{"compound": "tetragonal Cs₂TlVSe₄", "space_group": "I-42m", "system": "uniaxial [110] strain of -2.25%", "method": "GGA-PBEsol", "volume per atom [Å³ per atom]": 33.9}
{"compound": "tetragonal TaNb₂Rh₃", "space_group": "P4/mmm", "method": "PBEsol+SOC", "mean density of states in a window of roughly ±0.2 eV centred on E_F [states/eV per atom]": 0.799}
{"compound": "cubic HfAg₃S₄", "space_group": "P-43m", "method": "r²SCAN", "formation energy [eV per atom]": -0.61}
{"compound": "γ-Ge₂SiN₄", "system": "+1% equibiaxial strain in (111)", "method": "PET-OMat-S (machine-learned potential)", "volume per atom [Å³ per atom]": 9.8}
{"compound": "cubic Cs₂PtH₆", "space_group": "Fm-3m", "method": "GGA-PBEsol", "polycrystalline shear modulus in the Voigt-Reuss-Hill approximation [GPa]": 5.58, "Hill Young's modulus E_H [GPa]": 14.83, "elastic modulus C11 [GPa]": 21.77, "elastic modulus C12 [GPa]": 10.66, "elastic modulus C44 [GPa]": 5.60}
{"compound": "orthorhombic LaRuSi₃", "space_group": "Fmm2", "method": "PET-OMat-S (machine-learned potential)", "max. Γ phonon freq. (computed cell) [cm^-1]": 399.3}
{"compound": "orthorhombic ordered Ba₀.₅Sr₀.₂₅Ca₀.₂₅S", "space_group": "Cmmm", "method": "evGW0@r2SCAN", "calculated E_g^dir [eV]": 4.029}
{"compound": "tetragonal SrZn₂GaSi", "space_group": "I4mm", "system": "uniaxial [100] strain of +0.8%", "method": "HSE", "mean density of states in a window of roughly ±0.2 eV centred on E_F [states/eV per atom]": 0.204, "strain energy per atom [meV per atom]": 0.469, "σ (uniaxial, tension positive) [GPa]": 0.920}
{"compound": "orthorhombic Li₂S", "space_group": "Pnma", "method": "GGA-PBEsol", "volume per atom [Å³ per atom]": 14.0, "observed": "Li2S (Fm-3m): volume = 15.62 Å³/atom (diffraction)"}
{"compound": "tetragonal MgInZr₈Cu₂", "space_group": "I4/mmm", "method": "GGA-PBEsol", "mean density of states in a window of roughly ±0.4 eV centred on E_F [states/eV per atom]": 0.832}
{"compound": "trigonal ScHf₃C₂S₂", "space_group": "P3m1", "method": "HSE12s", "calculated band-gap energy [eV]": 0.00}
{"compound": "cubic Mg₂PtCu", "space_group": "Fm-3m", "method": "GGA-PBEsol", "bulk modulus [GPa]": 103}
{"compound": "wolframite-type ScTaO₄", "system": "uniaxial [100] strain of -2%", "method": "optB88-vdW", "calculated band-gap energy [eV]": 4.13}
{"compound": "rhombohedral Ba₂CoAl", "space_group": "R3m", "system": "lattice fixed to that of Ba₂CoGa", "method": "r²SCAN", "min. optical phonon freq. at Γ (imag. as negative) [cm^-1]": 36.41}
{"compound": "Mg2AuGaSe4", "space_group": "I-42m", "system": "at 4 GPa", "method": "GGA-PBEsol", "volume per atom [Å³ per atom]": 23.5}
{"compound": "orthorhombic ordered Ta₀.₅Nb₀.₅As₀.₅P₀.₅", "space_group": "Pmm2", "system": "-3% equibiaxial strain in (001)", "method": "r²SCAN", "volume per atom [Å³ per atom]": 16.2}